Computed values

MACE-MPA-0 (machine-learned potential) run on zinc(II) oxide (space group Pbca, no. 61) finished: atomic volume = 13.0 A^3/atom; vs lab value: ZnO (P63mc): volume = 11.80 Å³/atom (diffraction)
SG4 run on La₈CuSn₂ (space group P1̄, no. 2) finished: density of electronic states g(E) within roughly 0.4 eV on either side of the Fermi level = 1.167 states/eV per atom
HSE06+D3 run on ReTe2 (space group P-1) finished: computed lowest direct bandgap = 1.310 eV, hole effective mass (harmonic mean over directions) = 0.527 m0
HSE06 run on MgMnVP₂O₈F₂ (space group P1̄, no. 2), neutral phosphorus monovacancy, 30-atom cell finished: computed energy separation between the highest filled and lowest empty states = 1.151 eV, total spin magnetic moment of the cell = 7 Bohr magnetons
r²SCAN+SOC run on WGe2 (space group I4/mmm), (101) surface, 6.1 Å film finished: density of electronic states g(E) within roughly 0.2 eV on either side of the Fermi level = 0.617 states/eV per atom
GGA-PBEsol run on Ca₂Zn₃InGa₄ (space group C222, no. 21), sodium incorporated on the calcium sublattice, 1 in 6 finished: density of electronic states g(E) within roughly 0.4 eV on either side of the Fermi level = 0.316 states/eV per atom
GGA-PBEsol run on MoRu₆(1 0 0) surface (space group C2/m, no. 12), 8.4 Å film finished: density of electronic states g(E) within roughly 0.2 eV on either side of the Fermi level = 1.116 states/eV per atom
HISS run on HfPd₅In₄ (space group P4/mmm, no. 123) finished: density of electronic states g(E) within roughly 0.2 eV on either side of the Fermi level = 0.255 states/eV per atom
r²SCAN50 run on ilmenite-type calcium tin oxide, silver incorporated on the calcium sublattice, 1 in 8 finished: computed energy separation between the highest filled and lowest empty states = 4.640 eV, total spin magnetic moment of the cell = 1 Bohr magnetons, highest spin moment of any atom = 0.667 Bohr magnetons
rev-vdW-DF2 run on ZrTe₂S (space group P2₁/m, no. 11) finished: density of electronic states g(E) within roughly 0.4 eV on either side of the Fermi level = 0.241 states/eV per atom, enthalpy of mixing ΔH_mix from the P21/m end members ZrS₃ and ZrTe₃ = 23.30 meV per atom
vdW-DF-cx run on beta-SrHN(0 1 0) surface, 9.7 Å film (remark: doubtful: it includes the strain energy of another functional's geometry) finished: specific surface energy = 0.91 J m⁻²
r²SCAN run on Hf2RhZn (space group P4/mmm), (110) surface, 4.6 Å film finished: avg. NN distance r_NN = 2.668 Å, film thickness t from the outermost nuclear positions = 2.584 Å, shortest interatomic distance = 2.601 Å
HSE06 run on Hf2NbZr3GeSi2 (space group Amm2) finished: computed VBM–CBM gap = 0.00 eV
MVS run on Hf₈Al₄CN₃ (space group P3̄m1, no. 164) finished: density of electronic states g(E) within roughly 0.4 eV on either side of the Fermi level = 0.300 states/eV per atom
HSE06 run on IrRh₄Al₅(1 0 1) surface (space group P4/mmm, no. 123), 11.7 Å film finished: density of electronic states g(E) within roughly 0.2 eV on either side of the Fermi level = 0.304 states/eV per atom
GGA-PBEsol run on MgY₂Pd₃ (space group P4/mmm, no. 123) finished: computed VBM–CBM gap = 0.00 eV
HSE06 run on CaY2Se4 (space group Imma), (110) surface, 11.6 Å film finished: specific surface energy = 0.39 J m⁻²
HSE06 run on Ga5As3Sb2 (space group I-4m2), (100) surface, 8.3 Å film finished: avg. NN distance r_NN = 2.491 Å, film thickness t from the outermost nuclear positions = 7.346 Å, shortest interatomic distance = 2.426 Å
r²SCAN run on Ti₃Ru(0 1 0) surface (space group Cmcm, no. 63), 13.3 Å film finished: density of electronic states g(E) within roughly 0.2 eV on either side of the Fermi level = 0.932 states/eV per atom
r²SCAN run on Sc2PdAu (space group P4/mmm), (110) surface, 4.7 Å film finished: computed VBM–CBM gap = 0.00 eV
GGA-PBEsol run on nickel aluminum oxide (space group I4₁/amd, no. 141), copper incorporated on the aluminum sublattice, 1 in 8 finished: density of electronic states g(E) within roughly 0.4 eV on either side of the Fermi level = 0.439 states/eV per atom, spin polarization ratio near the Fermi energy = -80.20 %, total spin magnetic moment of the cell = 9.986 Bohr magnetons, highest spin moment of any atom = 1.608 Bohr magnetons
HSE06 run on RuIr2Co (space group P4/mmm) finished: computed VBM–CBM gap = 0.00 eV
HSE06 run on TlHfS2Cl (space group P21/m), (100) surface, 16.0 Å film finished: specific surface energy = 0.13 J m⁻²
GGA-PBEsol run on TiTaAl (space group P63/mmc), (10-10) surface, 15.8 Å film finished: work function = 3.96 eV
r²SCAN run on vanadium mononitride(1 1 0) surface (space group I4₁md, no. 109), 4.7 Å film finished: computed lowest direct bandgap = 0.269 eV
GGA-PBEsol run on barium carbonate (space group Ama2, no. 40), potassium incorporated on the barium sublattice, 25% K finished: total spin magnetic moment of the cell = 1 Bohr magnetons, highest spin moment of any atom = 0.068 Bohr magnetons
HSE06 run on BaPdGe₂(112̄0) surface (space group R3̄m, no. 166), 4.3 Å film (remark: doubtful: it includes the strain energy of another functional's geometry) finished: specific surface energy = 0.71 J m⁻²
vdW-DF3-opt1 run on D88 Zr₅Si₃, bismuth incorporated on the zirconium sublattice (8-fold site), 10% Bi finished: density of electronic states g(E) within roughly 0.4 eV on either side of the Fermi level = 0.674 states/eV per atom
r²SCAN run on Zr₃Au₂Al (space group I4₁/amd, no. 141) finished: computed energy separation between the highest filled and lowest empty states = 0.000 eV
PET-MAD-S 1.6 (machine-learned potential) run on Hf₂Nb₂CN₂(1 0 0) surface (space group Imm2, no. 44), 11.0 Å film finished: specific surface energy = 1.80 J m⁻²
r²SCAN run on NaBaZrNbO6 (space group F-43m), neutral O interstitial, 30-atom cell, from the pure elements finished: formation energy E_f = 2.72 eV
r²SCAN run on MgPt₂Si₂ (space group C2/m, no. 12) finished: heat of formation = -0.73 eV per atom